Simulation summary

- trigonal HfZrCrN3 [P3m1]: DFT (PBEsol) formation energy from the elements -1.48 eV atom⁻¹
- rhombohedral V3Nb3Si2 [R32], fixed Ta3Nb3Si2 cell: DFT (PBEsol) average nearest-neighbor distance ⟨dNN⟩ 2.605 angstrom, average V-site bond length (14 nearest neighbors) 2.945 angstrom
- MoReS4 [P-3m1]: PBE+D3(BJ) calculated Eg 0.00 eV
- monoclinic ordered PbS0.5Se0.5 [P21/m], -2.4% uniaxial deformation along [001]: DFT (PBE) calculated Eg 0.26 eV [experiment: unstrained PbS0.5Se0.5 (alloy, Fm-3m): band gap = 0.33 eV (300 K)]
- hexagonal Cu3S2Se [P-6m2], -1.2% uniaxial deformation along [0001]: DFT (PBEsol) a-axis lattice constant 3.801 angstrom, c-axis lattice parameter 16.36 angstrom, theoretical density 5.415 g cm⁻³, average nearest-neighbor distance ⟨dNN⟩ 2.234 angstrom, d_min(S–first shell) 2.195 angstrom, largest S–ligand distance in the first coordination shell 2.294 angstrom
- CuAu-I ordered In0.5Ga0.5As [P-4m2]: DFT (PBEsol) bulk modulus B 61 GPa
- tetragonal CoAl2 [I4/mmm]: DFT (PBEsol) near-Fermi-level density of states (DOS, window half-width ≈ 0.4 eV) 0.562 states/eV per atom
- CsCl-type FeAl: MACE-MPA-0 (machine-learned potential) volume 11.7 Å³/atom [experiment: volume = 12.32 Å³/atom (diffraction)]
- cubic Ta2Si [Fm-3m]: DFT-LDA near-Fermi-level density of states (DOS, window half-width ≈ 0.2 eV) 0.659 states/eV per atom, average band velocity magnitude at EF 5.608 10⁵ m/s
- trigonal GeBi3SbS7 [P3m1], -2% (0001) biaxial strain: WC effective mass of electrons 0.22 m_0
- Co3Ni5B4 [Amm2], at 8 GPa: DFT (PBE) a-axis lattice constant 4.187 angstrom, b lattice parameter 6.969 angstrom, c-axis lattice parameter 6.975 angstrom, theoretical density 8.380 g cm⁻³, average nearest-neighbor distance ⟨dNN⟩ 2.058 angstrom, d_min(Ni–first shell) 2.096 angstrom
- chalcopyrite-type ZnGeP2, -2% (001) biaxial strain: PET-MAD-S 1.6 (machine-learned potential) strain energy Es 6.152 meV/atom, ⟨σ∥⟩ (tension positive) -2.536 GPa
- Sr2MgWO6 [I4/m]: PET-MAD-S 1.6 (machine-learned potential) volume 12.4 Å³/atom
- monoclinic Se3Cl2 [P21/c], -1.2% uniaxial deformation along [100]: r2SCAN+D3(BJ) strain energy Es 0.395 meV/atom, axial stress under uniaxial loading (tensile positive) -0.303 GPa
- monoclinic ordered Zr0.25Ti0.75O2 [Cm], shear strain of +3% between the [001] and [010] directions: DFT (PBE) (remark: doubtful: the cells may differ in a second way, such as a distortion that only some of them made, so their differences needn't come from the stated change) strain energy Es 1.486 meV/atom
- PtNi3Ge4 [Pm]: r2SCAN+rVV10 near-Fermi-level density of states (DOS, window half-width ≈ 0.2 eV) 0.304 states/eV per atom
- wurtzite AlAs [P63mc], fixed GaAs cell: GFN1-xTB (tight binding) bulk modulus B 34 GPa [experiment: unstrained AlAs (zincblende, F-43m): bulk modulus = 77 GPa]
- monoclinic Ge2Sb2S2Te3 [Cm], pressurized to 2 GPa: r2SCAN meta-GGA largest Sb–ligand distance in the first coordination shell 3.170 angstrom, volume strain εV -7.755 %
- rhombohedral MgCd3Zn3Se7 [R3m], +3% (0001) biaxial strain: PET-OMat-S (machine-learned potential) strain energy Es 12.84 meV/atom, ⟨σ∥⟩ (tension positive) 2.439 GPa
- Bi2SSeTe, sheet: DFT (PBEsol) calculated direct band gap 1.297 eV
- trigonal GeSi2 [P3m1], -0.8% (11-20) biaxial strain: HSE06 hybrid DFT calculated direct band gap 1.882 eV
- hexagonal close-packed Ti, +1.5% uniaxial deformation along [1-100]: r2SCAN meta-GGA (remark: without LO-TO splitting) highest optical phonon frequency at Γ 170 1/cm
- monoclinic ordered Mg0.25Cd0.5Zn0.25O [Pm], (100)-plane biaxial strain: +1.6%, cell clamped out of plane: PBE+D4 calculated direct band gap 0.520 eV
- tetragonal Ba2RuTaO6 [P4/mmm]: PET-OMat-S (machine-learned potential) elastic constant C44 80.89 GPa, Poisson's ratio νH in the Hill approximation 0.266, isotropic aggregate VP 5.910 km s⁻¹, transverse elastic wave velocity in the polycrystal 3.337 km s⁻¹, ΘD (elastic) 461.1 K